Within BEEF-vdW, Cu3Au-type CrPt<sub>3</sub> (+1.5% isotropic strain within the (001) plane) is found to have a volume of 15 Å³/atom. Experiment gives unstrained CrPt3 (Pm-3m) a volume of 14.52 Å³/atom (diffraction).

Within GGA-PBEsol, the Ir-Zn-Zr-Al compound Ir<sub>6</sub>Zn<sub>3</sub>ZrAl<sub>2</sub> [Immm] (-0.75% isotropic strain within the (100) plane) is found to have a density of states within about 0.4 eV of the Fermi level of 0.240 states/eV per atom, an energy relative to the unstrained cell of 2.129 meV/atom and a mean in-plane stress, positive in tension of -3.344 GPa.

Within GGA-PBEsol, D03 Fe<sub>3</sub>Al (-1% isotropic strain within the (001) plane) is found to have a lowest optical phonon at the zone centre (negative if imaginary) of 216.7 cm⁻¹.

BaCa<sub>2</sub>SeO<sub>6</sub> [R-3] (-2% isotropic strain within the (0001) plane) was studied in PBE0 (remark: without LO-TO splitting), where its highest zone-center phonon frequency equals 744 cm-1.

Re1 S3 Se1 V1 [P3m1] was studied in PBEsol+DMFT, where its largest lasting moment of a d shell in the paramagnet equals 0.428 μB, its largest instantaneous moment of a d shell equals 1.827 μB and its mass enhancement of the quasiparticles equals 1.151.

beryllium cadmium selenide (BeCd<sub>2</sub>Se<sub>3</sub>) [Cc] was studied in GGA-PBEsol (remark: without LO-TO splitting), where its highest zone-center phonon frequency equals 478 cm-1.

magnesium zinc oxide (MgZn<sub>3</sub>O<sub>4</sub>) [P-43m] was studied in HISS, where its lowest optical phonon at the zone centre (negative if imaginary) equals 149.8 cm⁻¹.

Within r²SCAN+rVV10, sodium tin iridium hydride (NaSnIrH<sub>6</sub>) [P3m1] is found to have a mean electron effective mass of 0.66 m_e.

Within r²SCAN, yttrium zirconium titanium nitride (Y<sub>3</sub>Zr<sub>2</sub>TiN<sub>6</sub>) [C2/m] is found to have a mean distance from Ti to its 6 nearest neighbours of 2.242 Å and a mean distance from Zr to its 6 nearest neighbours of 2.278 Å.

Within r²SCAN+D3(BJ), Mg6ZrO8 [Fm-3m] (remark: without LO-TO splitting) is found to have a highest zone-center phonon frequency of 694 cm-1.

Within r²SCAN+D3(BJ), Mg<sub>2</sub>GaPN<sub>4</sub> [Pmn2<sub>1</sub>] (-1.6% isotropic strain within the (001) plane) is found to have an energy relative to the unstrained cell of 6.756 meV/atom and a mean in-plane stress, positive in tension of -6.403 GPa.

Within PET-MAD-S 1.6 (machine-learned potential), Cd4SSeTe2 [#111] is found to have a shear modulus (Hill average) of 12.75 GPa, a Young's modulus (Hill average) of 34.89 GPa, an elastic constant C11 of 53.53 GPa, an elastic constant C12 of 39.35 GPa, an elastic constant C13 of 38.99 GPa and an elastic constant C33 of 55.63 GPa.

Within optB88-vdW, the Sc-Pt-Ga compound ScPt<sub>2</sub>Ga [P6<sub>3</sub>/mmc] is found to have a volume of 17 Å³/atom.

Sn<sub>2</sub>Si<sub>3</sub>C<sub>3</sub> [Pm] (+0.5% isotropic strain within the (100) plane) was studied in r²SCAN, where its longest distance from Sn to its first shell of neighbours equals 3.371 Å and its strain normal to the (100) plane equals -0.326 %.

Sr<sub>2</sub>MnTeO<sub>6</sub> [Fm-3m] was studied in HSE12s (remark: not the ground state), where its mean electron effective mass equals 0.34 m_e.

Within r²SCAN, YInSSe [R3m] is found to have a hole mass (harmonic mean over directions) of 0.349 m_e.